First-principles data

Crystal	Symmetry	Case	Functional	Remark	Result	expt.
ZnPb2Ge2O7	P-421m	pressure: 6 GPa	HSE06	-	calculated VBM–CBM gap 3.33 eV	-
LaNiO2	R-3m	-	PBEsol	-	V/N 17.5 A^3/atom	-
GeSn2Zn3O6	P4mm	-	HSE06	-	calculated lowest direct bandgap 2.709 eV	-
InGaZnO4 (indium gallium zinc oxide)	R3m	-	vdW-DF-C09	-	electron effective mass m* 0.19 m0	InGaZnO4 (R-3m): electron mass = 0.2 m_e (Seebeck coefficient against carrier density)
In2TiF6	C2/m	-	PBEsol	-	V/N 17.0 A^3/atom	-
CuInSnSe4 (copper indium tin selenide)	Imma	-	PET-OMat-S (machine-learned potential)	-	V/N 25.0 A^3/atom	-
Cd6S3SeTe2	Cm	-	r²SCAN	doubtful: it includes the strain energy of another functional's geometry	ΔEf -0.67 eV/atom	-
Nb3Au2 intermetallic	I4/mmm	-1% biaxial strain parallel to (001)	PBEsol	-	DOS within ~0.2 eV of EF 0.686 states/eV per atom; strain energy Es 3.301 meV per atom; average in-plane normal stress (+ tensile, − compressive) -2.943 GPa	-
C12H12F4CuN2	P-1	-	rVV10	-	V/N 9.2 A^3/atom	-
C16H22Br6F2As2Sn	P-1	-	rev-vdW-DF2	doubtful: the cell isn't fully relaxed	calculated VBM–CBM gap 1.56 eV	-
V2CrRuN4 (vanadium chromium ruthenium nitride)	P3m1	-2.4% [1-100] uniaxial strain	LDA	-	DOS within ~0.2 eV of EF 0.610 states/eV per atom	-
NaLaCu2I6 (sodium lanthanum copper iodide)	R-3	-	LDA+U	-	calculated lowest direct bandgap 2.709 eV	-
ZrRh4Au4 intermetallic	I4/mmm	-	PBEsol	-	DOS within ~0.2 eV of EF 1.016 states/eV per atom	-
U3O8 (uranium oxide)	P-31m	[1-100], [11-20] shear strain component = +5.4%	HSE06	-	maximum local spin moment 0.868 Bohr magnetons	-
WVO4 (tungsten vanadium oxide)	I41md	+3% [100] uniaxial strain	WC	-	DOS within ~0.4 eV of EF 0.410 states/eV per atom	-
Zr2CoNi intermetallic	Amm2	-1% [001] uniaxial strain	EAM (force field)	doubtful: it relaxed to a cell whose proportions differ from the given one's by over 8%	V/N 16.0 A^3/atom	-
W3MoSSe7	Cm	-	rev-vdW-DF2	-	V/N 20.3 A^3/atom	-
SbAlBP3	Imm2	-	r²SCAN	-	ΔEf -0.02 eV/atom	-
Cr3Fe	Pm-3n	-	r²SCAN	doubtful	Poisson's ratio (Voigt–Reuss–Hill average) 0.295; polycrystalline P-wave velocity 7.653 km/s; transverse acoustic velocity vT in polycrystalline form 4.123 km/s; Debye temperature from elastic constants 615.8 K	-
K2TaBr6 (potassium tantalum bromide)	Fm-3m	+2.4% [110] uniaxial strain	PBEsol	-	V/N 31.0 A^3/atom	-
Pt3Co3Al2 intermetallic	Pmmm	-	r²SCAN	-	ΔEf -0.51 eV/atom	-
FeCoPtNi intermetallic	Pmmm	+1.5% [010] uniaxial strain	PET-OMat-S (machine-learned potential)	-	V/N 12.4 A^3/atom	-
Cu2HgSiSeTe3	Cm	Cm order with 50% unlike pairs	PBEsol	-	DOS within ~0.4 eV of EF 0.293 states/eV per atom; relative energy vs. the Cm ordering with 67% heteroatomic pairs 69.35 meV per atom	-
Ta2V intermetallic	I4/mmm	-	PBEsol	-	elastic stiffness c13 163.8 GPa; elastic stiffness c33 289.7 GPa; elastic stiffness c44 53.34 GPa; Poisson's ratio (Voigt–Reuss–Hill average) 0.373; polycrystalline P-wave velocity 4.424 km/s; transverse acoustic velocity vT in polycrystalline form 1.990 km/s	-
Ca2CoAlO6	C2/m	on the lattice of Ca2IrAlO6	PBEsol+DMFT	-	maximum long-time d-shell magnetic moment in the paramagnetic phase 1.941 Bohr magnetons; highest instantaneous on-site magnetic moment of the d electrons 2.317 Bohr magnetons	-
LaPtSnSi	Cmcm	-	r²SCAN+SOC	-	DOS within ~0.2 eV of EF 0.330 states/eV per atom	-
C4H12Br4FeP	F-43m	+1% biaxial strain parallel to (001)	DSH	-	maximum local spin moment 4.361 Bohr magnetons	-
TaV2W2Si10 (tantalum vanadium tungsten silicide)	I4/mmm	-	LDA	doubtful: it includes the strain energy of another functional's geometry	ΔEf -0.48 eV/atom	-
RbKCdTe (rubidium potassium cadmium telluride)	F-43m	-	optB88-vdW	-	ΔEf -0.80 eV/atom	-
Cu6SnO8 (copper tin oxide)	Fm-3m	pressure: 3 GPa	MGGAC	-	DOS within ~0.4 eV of EF 0.429 states/eV per atom	-
Mg2HgCdTe4 (magnesium mercury cadmium telluride)	P3m1	-	mBEEF	-	strong-absorption onset (α = 10 μm⁻¹) 2.482 eV; R at 589 nm 23.39 %; index of refraction at 589 nm 2.847; imaginary part of the refractive index at 589 nm 0.253; index of refraction at 193 nm 1.653; imaginary part of the refractive index at 193 nm 2.174	-
Hf3Pb intermetallic	Cmcm	-	SevenNet-0 (machine-learned potential)	doubtful	V/N 22.5 A^3/atom	-